| Formula | Symmetry | System | Method | Remark | Volume [Å³/atom] | lab value |
|---|---|---|---|---|---|---|
| InAlAsSb | Pmm2 | - | PET-MAD-S 1.6 (machine-learned potential) | - | 28.7 | - |
| β-cristobalite SiO₂ | I4̄2d | - | DFT (r2SCAN) | - | 15.0 | SiO2 (P3221): volume = 12.58 Å³/atom (298 K, diffraction) |
| rhombohedral LiNbO₃ | R3c | -1% (0001) biaxial strain | BLYP | - | 11.2 | unstrained LiNbO3 (R3c): volume = 10.62 Å³/atom (diffraction) |
| Ag₂TeS | Cmc2₁ | - | DFT (r2SCAN) | - | 24.9 | - |
| AlPS3Se | P1 | - | optB88-vdW | - | 23.3 | - |
| KAgZrF₆ | P312 | at p = 10 GPa | DFT (LDA) | - | 13.5 | - |
| BaAu₂Si₂ | Fmmm | - | DFT (r2SCAN) | - | 21.3 | - |
| FeCo₃S₄ | I4̄2m | - | DFT (LDA) | doubtful | 14.6 | - |
| TaVMoCu | F4̄3m | - | DFT (PBEsol) | - | 14.5 | - |
| TiV₂Ru | F4̄3m | at p = 9 GPa | MS2 | - | 13.3 | - |
| TaInO2 | R-3m | - | DFT (PBEsol) | - | 14.4 | - |
| Cd₄HgS₅ | I4̄m2 | - | Stillinger-Weber (force field) | - | 24.9 | - |
| MgSnF6 | Fm-3m | - | MS1 | - | 15.5 | - |
| CsCu₄P₃ | R3̄m | - | HSE03 | - | 18.8 | - |
| SiTe₂ | Ibam | - | r2SCAN+D3(BJ) | - | 34.7 | - |
| Ba₂SCl₂ | P3̄m1 | - | DFT (LDA) | - | 30.5 | - |
| Y3HfO | Pm-3m | - | DFT (r2SCAN) | - | 22.5 | - |
| La6Al2CO | Fm-3m | - | DFT (PBEsol) | - | 25.8 | - |
| K₄GaBr₅ | I4 | +3% (001) biaxial strain | DFT (LDA) | - | 32.9 | - |
| Sn₃PtS₆Se₂ | P3m1 | -1.2% [112̄0] uniaxial strain | rVV10 | - | 23.4 | - |
| YZn₂Ge | Amm2 | - | DFT (r2SCAN) | - | 18.6 | - |
| Li2SrGeSe2S2 | Fmm2 | - | AM05 | - | 22.3 | - |
| W₄NbMo₃ | Cm | - | DFT (r2SCAN) | - | 16.0 | - |
| Ba6InGaO10 | I-42m | -1.5% biaxial strain in the (001) plane | r2SCAN+D3(BJ) | - | 17.2 | - |